Formula	Space group	System	Method	Remark	Result	lab value
Ti3Pt4 intermetallic	I4/mmm	uniaxially strained by +1.6% along [100]	MEAM (force field)	-	E(ε) − E(0) 0.489 meV atom⁻¹; σ_uniaxial (tensile > 0) 0.592 GPa	-
W7Cu	C2/m	-	DFT (r2SCAN)	-	atomic volume 15.5 Å3/atom	-
lanthanum lutetium tantalum oxide (LaLuTa2O8)	C2	-	DFT (r2SCAN)	-	lowest zone-center optical phonon frequency (negative if imaginary) 97.45 1/cm	-
PtGe	C2/m	at 2 GPa	DFT (PBEsol)	-	atomic volume 17.6 Å3/atom	PtGe (Pnma) at ambient pressure: volume 16.14 Å³/atom (diffraction)
barium magnesium aluminum silicide (BaMgAl2Si)	Imm2	-	DFT (PBEsol)	-	atomic volume 23.0 Å3/atom	-
LaCuO3	R-3c	-2.4% uniaxial strain along [0001]	PET-OMat-S (machine-learned potential)	-	atomic volume 11.7 Å3/atom	unstrained LaCuO3 (R-3c): volume 11.54 Å³/atom (diffraction)
β-Co2As2O7	C2/m	at 15 GPa	HISS	doubtful: the cells may be in different spin or electronic states, so their differences needn't come from the stated change	calculated energy gap 5.18 eV	-
ScBrI2	Cm	-	BEEF-vdW	-	calculated energy gap 2.40 eV	-
Li5PS	P4/mmm	-	DFT (PBEsol)	-	bulk modulus B 43 GPa	-
scandium indium lead iodide (ScInPbI6)	P312	-	hybrid DFT (HSE06)	-	calculated smallest direct gap 3.088 eV	-
3R-niobium disulfide	-	sheared by +1.5% between the [11-20] and [0001] axes	rVV10	without LO-TO splitting	ω_max(Γ) 370 1/cm	unstrained NbS2 (3-layer polytype, R3m): highest zone-centre phonon 450 cm⁻¹ (Raman spectroscopy)
monoclinic gallium telluride	-	-	r2SCAN+D3(BJ)	-	formation energy per atom -0.42 eV per atom	formation enthalpy -78 kJ/mol (298 K, calorimetry)
Ca2Pd2In intermetallic	Immm	-	DFT (LDA)	-	DOS within ~0.2 eV of EF 0.563 states/eV per atom	-
Mg3Pt2PdGa3	P-62m	-	hybrid DFT (HSE06)	doubtful	DOS within ~0.2 eV of EF 0.248 states/eV per atom	-
Mg3Hf2Ru	P4/mmm	-	PBEsol+DMFT	-	calculated energy gap 0.00 eV	-
CsIS2O	Cm	-	r2SCAN+D3(BJ)-ATM	-	frequency of the highest optical mode at Γ in the computed cell 753.6 1/cm	-
TaMn4Rh	F-43m	-	DFT (PBEsol)	without LO-TO splitting	ω_max(Γ) 346 1/cm	-
beryllium zinc sulfide (Be3Zn2S5)	R3m	-	DFT (r2SCAN)	-	low-frequency dielectric constant 7.8	-
indium bismuth oxide (InBiO2)	R-3m	-	MACE-MPA-0 (machine-learned potential)	-	lowest zone-center optical phonon frequency (negative if imaginary) 62.39 1/cm	-
iron ruthenium rhodium germanide (FeRuRhGe)	F-43m	-	DFT (r2SCAN)	-	formation energy per atom -0.32 eV per atom	-
PbSn3Se3S	Amm2	-	DFT (r2SCAN)	-	atomic volume 27.5 Å3/atom	-
FeGaO3	P63/mmc	-	PBEsol+SOC	not the ground state	magnetization M 0.99 Bohr magnetons per atom	FeGaO3 (orthorhombic Pc2_1n, Pna21): saturation moment per atom 0.09 μB (ceramic, 5 K, vibrating sample magnetometry)
vanadium (V)	Im-3m	body-centred cubic before optimization	N12-SX	-	atomic volume 13.2 Å3/atom	volume 13.85 Å³/atom (diffraction)
calcium gallium indium sulfide (CaGaInS4)	P4/nbm	-	DFT (r2SCAN)	-	CBM effective mass 0.42 m₀	-